Computed values

Compound, Symmetry, Theory, Result, measured
BCuS2, #21, r2SCANh, cell volume per atom 14 A^3/atom, -
N4U3Zr, #221, r2SCAN, energy released upon reaction with solid Fe 0.00 eV/atom; relative mass increase Δm/m0 for the first Fe uptake step 0.0 %, -
jadeite (AlNaO6Si2), #15, DD-r2SCANH, calculated VBM–CBM gap 9.8 eV, -
Br4Cs2I2Sn, #139, r2SCAN+rVV10, crystal density 4.67 g/cm³; ΔE vs. competing phases 8 meV/atom; cohesive energy Ec 2.86 eV/atom, -
BaBi2O6Rb, #225, r2SCAN, magnetization M 0.0 μB/atom, -
BiBr6Cs2Ga, #225, rev-vdW-DF2, calculated VBM–CBM gap 0.7 eV, -
Al3Sn3Yb2, #47, r2SCAN, cell volume per atom 22 A^3/atom, -
FMoNiO3, #9, r2SCAN+U, magnetization M 0.0 μB/atom, -
TlYSn2S4, R3m, r2SCAN, formation energy per atom -1.1 eV/atom, -
MnO5Sr3, #123, r2SCAN+U, cell volume per atom 14 A^3/atom, -
Cr2NaO4, #147, r2SCAN, cell volume per atom 10 A^3/atom, -
Bi2MgTiO6, P21/c, r2SCAN, crystal density 8.08 g/cm³; ΔE vs. competing phases 33 meV/atom; cohesive energy Ec 5.03 eV/atom, -
Co2GaLi, #225, PBE, shear elastic modulus 58 GPa; Young's modulus 151 GPa, -
K2Mo3Se6W3, #174, HSE06, calculated Eg^dir 0.67 eV, -
CuP3Si4, #25, HSE06 with spin-orbit coupling, "ΔEg (smallest vertical gap minus band gap, HSE06 with SOC) 0.05 eV; HSE06 energy gap without minus with spin-orbit interaction 0.00 eV", -
As2NiTi2, #194, PBE, magnetization M 0.0 μB/atom, -
PbSiO3, R-3, r2SCAN, cell volume per atom 17 A^3/atom, PbSiO3 (P2/c): volume 14.93 Å³/atom (diffraction)
rutile MnF2, P42/mnm, G0W0@HSE06, "minimum spin-conserving direct band gap (HSE06+G0W0) 7.24 eV; CBM exchange splitting (G0W0, HSE06 starting point) 0.00 eV; Eg (G0W0/HSE06) 7.22 eV; energy separation between spin-up and spin-down valence band maxima from one-shot GW on HSE06 0.00 eV", band gap 9.0 eV (rutile)
Sr3Sc2O5Cl2, I4mm, HSE06, calculated VBM–CBM gap 4.5 eV, -
Cl4CrK2, #64, r2SCAN, calculated Eg^dir 0.80 eV, -
AcO6PaRa2, #225, HSE06, calculated VBM–CBM gap 4.3 eV, -
LiO2Rh, #227, r2SCAN, crystal density 6.18 g/cm³; ΔE vs. competing phases 8 meV/atom; cohesive energy Ec 4.59 eV/atom, -
AgBr2Cu, #111, r2SCAN+rVV10, cell volume per atom 24 A^3/atom, -
Sc3Sn2, #62, r2SCAN, crystal density 4.96 g/cm³; ΔE vs. competing phases 116 meV/atom; cohesive energy Ec 4.35 eV/atom; density of states at the Fermi energy 0.39 per eV per atom, -